First-principles data

According to r²SCAN, B2 ZrRu in Pm-3m has a formation energy from the elements of -0.73 eV/atom. Measurements on ZrRu (Pm-3m) find a formation enthalpy of -150 kJ/mol (calorimetry).
At the r²SCAN level, TiNbO4 in Pmma (-0.75% uniaxial strain along [010]) (remark: doubtful: the average over energy may be far from the value at the Fermi level itself, and can even change the other way) shows an average DOS within approximately ±0.4 eV of the Fermi level of 0.599 states/eV per atom.
At the WC level, Fe2Co5Pd3 in P3m1 shows a magnetic moment per atom of 1.42 μ_B/atom.
At the PBEsol level, B31 nickel monosilicide (at 15 GPa) shows a maximum distance from Si to its first-shell neighbors of 2.597 angstrom and a (V − V0)/V0 of -6.837 %.
At the LDA level, Lu2Si3O9 in P63/mcm shows a crystallographic density Dx of 5.460 g cm⁻³, an average nearest-neighbour interatomic distance of 1.709 angstrom, a cell parameter a of 6.326 angstrom, a lattice parameter c of 10.15 angstrom and an average Lu-site bond length (6 nearest neighbors) of 2.241 angstrom.
According to PBE, AlCu in P4/mmm (remark: without LO-TO splitting) has a highest phonon wavenumber at q = 0 (without LO–TO splitting) of 253 cm-1.
According to PBE, NbV2Si6 in C222 has an average volume per atom of 13.5 Å^3/atom.
At the PBE0 level, LuScTa2O8 in C2 shows a calculated direct gap Eg,dir of 6.364 eV.
At the optB88-vdW level, Al7As4Sb3 in R3m (+0.5% biaxial strain in the (0001) plane) shows a hole effective mass (harmonic mean over directions) of 0.240 m₀.
According to SCAN, Pb8S6SeTe in R-3m (-0.5% uniaxial strain along [0001]) has an average volume per atom of 27.5 Å^3/atom.
At the r²SCAN level, 8H-zinc sulfide shows an electron effective mass of 0.20 m₀. In experiments on ZnS (phase not stated), the electron mass is 0.28 m_e (at Γ).
At the MACE-MPA-0 (machine-learned potential) level, ScCu2AlO4 in P-3m1 shows a bulk modulus of 136 GPa.
According to PBEsol, GaP (gallium phosphide) has an average volume per atom of 20.1 Å^3/atom. Experimentally, it has a volume of 20.24 Å³/atom (diffraction).
At the GLLB-SC level, YInN2 in P4/nmm (+1.6% uniaxial strain along [110]) shows a calculated direct gap Eg,dir of 1.883 eV.
According to PBEsol, CoNi3Ge2Si2 in Pm (+1% biaxial strain in the (001) plane) has a maximum distance from Ge to its first-shell neighbors of 2.778 angstrom and an ε⊥ (normal to the (001) plane) of -0.972 %.
At the SCAN level, CoNi2GeSi2 in Pm (remark: doubtful: it includes the strain energy of another functional's geometry) shows a formation energy from the elements of -0.35 eV/atom.
According to r²SCAN, MoVS4 in P-6m2 (-3.6% biaxial strain in the (0001) plane) has a magnetic moment per atom of 0.15 μ_B/atom.
At the PBEsol level, ordered Hf0.5Ti0.5O2 in P-4m2 shows a calculated direct gap Eg,dir of 2.374 eV.
According to GW (G₀W₀@PBE), Ba2TiSnO6 in Fm-3m has a calculated direct gap Eg,dir of 4.732 eV.
At the PBE+U level, MnS in R-3m shows a magnetic moment per atom of 0.00 μ_B/atom.
At the HSEsol level, beta-lithium phosphate shows a calculated direct gap Eg,dir of 7.736 eV. In experiments on Li3PO4 (Pnma), the optical gap is 8.37 eV (single crystal, 78 K, optical absorption edge at K = 100 cm-1).
At the Stillinger-Weber (force field) level, CdZnSeTe in R3m (+2.4% biaxial strain in the (10-10) plane) (remark: without LO-TO splitting) shows a highest phonon wavenumber at q = 0 (without LO–TO splitting) of 297 cm-1.
At the PBEsol level, K2OsBr6 (potassium hexabromoosmate) in Fm-3m (-2% uniaxial strain along [001]) shows an average volume per atom of 29.4 Å^3/atom. Experiment gives unstrained K2OsBr6 (Fm-3m) a volume of 30.35 Å³/atom (diffraction).
According to WC, InBPAs in P-4m2 has a calculated VBM–CBM gap of 0.00 eV.
According to PBEsol, LaYGa2O6 in R32 has a calculated direct gap Eg,dir of 3.899 eV.
According to revPBE, a sheet of PbSnO2 (+1.5% uniaxial strain along a shortest lattice vector, other dimensions held) has a total energy per atom referenced to zero strain of 0.459 meV atom⁻¹ and a uniaxial stress (tension positive) of 0.420 N/m.
According to PBEsol, NbP (niobium phosphide) in I41md (+0.8% biaxial strain in the (001) plane) has an ε⊥ (normal to the (001) plane) of -0.651 %.
According to optB88-vdW, wurtzite boron arsenide in P63mc has an electron effective mass of 0.33 m₀.
At the MACE-MPA-0 (machine-learned potential) level, Na2HgSiO4 in C2221 shows a min. optical phonon freq. at Γ (imag. as negative) of 33.78 cm-1.
At the MACE-MPA-0 (machine-learned potential) level, MgGeN2 (magnesium germanium nitride) in P3m1 (+3% uniaxial strain along [0001], other dimensions held) shows a min. optical phonon freq. at Γ (imag. as negative) of 149.5 cm-1.
According to LDA, ordered Ga0.75Al0.25 in I4/mmm (at 4 GPa) (remark: without LO-TO splitting) has a highest phonon wavenumber at q = 0 (without LO–TO splitting) of 224 cm-1.
At the PBE+U level, LiErSe2 in R-3m (-1.2% biaxial strain in the (0001) plane) shows a maximum atom-resolved spin moment of 2.995 μ_B.